| compound | symmetry | case | method | remark | result | experiment |
|---|---|---|---|---|---|---|
| B9NSc | R-3m | gold dissolved at low concentration | r²SCAN | it replaces Sc | heat of solution at saturation 1.56 eV; change of volume 2.9 Å³ per solute atom | - |
| RuSi1−xGex (x = 0.625) | P2_13 | statistically disordered mixed crystal | r²SCAN | - | volume 13.8 Å³/atom | - |
| Ga7Se10 | R32 | F on Se's site, site 9d at 0.59 0 0 | r2SCAN+rVV10 with HSE06 band edges | further charges may be stable | emission width at 300 K (hole capture at charge -1) 0.44 eV | - |
| P2S6Sr2 | P2_1/c | neutral missing strontium atom (VSr), in the strontium-rich limit | r²SCAN | - | defect formation energy 8.24 eV | - |
| indium bismuthide (InBi) | P4/nmm | (101) face, In-terminated, with Bi beneath | r2SCAN+rVV10 | - | work function 4.14 eV | - |
| F8GeSr2 | C2/m | (100) face, Sr-terminated, with 3 F beneath, from the bulk band edges | HSE06 | - | electron affinity 0.14 eV | - |
| B4Ba7S13 | C2/c | - | r2SCAN+rVV10 | - | volume 25.6 Å³/atom | volume 25.84 Å³/atom (diffraction) |
| 6H-silicon carbide | - | (11-20) face, SiC-terminated, with SiC beneath, from the bulk band edges | r²SCAN | - | electron affinity 3.73 eV | SiC (6H, P63mc): electron affinity 3.7 eV (300 K) |
| F4MnSn | P-1 | (1-10) face, terminated by a half layer of Sn2F2, with F beneath | r2SCAN+U | - | filled surface states above valence top 0.22 eV; tensile surface stress averaged over directions 0.2 N/m | - |
| AgGaTeSe | Cc | (010) surface, ending in AgTe over GaSe | r2SCAN+rVV10 | - | tensile surface stress averaged over directions 0.8 N/m | - |
| m-hafnia | - | hafnium-site silicon complexed with hafnium-site silicon (SiHf–SiHf) | HSE06 | some electrons of Si_Hf–Si_Hf(-4) may be the host's own; Si_Hf–Si_Hf(-4) may not be converged | net spin moment (charge -4) 0 μB | - |
| magnesia (MgO) | - | (110) face, terminated by a half layer of MgO, with MgO beneath | r²SCAN | - | filled surface states above valence top 0.13 eV; empty surface states below conduction bottom 1.67 eV; tensile surface stress averaged over directions 1.1 N/m | - |